Calculated properties

According to LDA, Rb2ZnNiCl6 [P-3] has a largest spin moment on one atom of 1.387 μB.
At the LDA level, cubic Rh₂CuO₄ shows a largest spin moment on one atom of 0.116 μB. In the lab, Rh2CuO4 (tetragonally distorted spinel, I41/amd) shows an ordered moment of 0.56 μB (powder, for Cu, 4 K, neutron scattering).
At the HSE06 level, a sheet of SnCuO₂ shows a largest spin moment on one atom of 0.679 μB.
At the LDA level, a neutral Se antisite on the Mo site (SeMo) (next to 6 Se) in hexagonal MoSeTe [P6̄m2] (24 atoms/cell) shows a largest spin moment on one atom of 0.000 μB.
According to LDA, MgCr2Se4 [Fd-3m] has a largest spin moment on one atom of 3.306 μB.
At the r2SCAN level, a perovskite ScGdO₃(001) slab (10.9 Å thin film) shows a largest spin moment on one atom of 6.870 μB.
At the HSE06 level, a sheet of brucite-type H₂CoO₂ (2L) shows a largest spin moment on one atom of 2.724 μB.
According to PBE, cubic EuF₂ has a largest spin moment on one atom of 6.825 μB.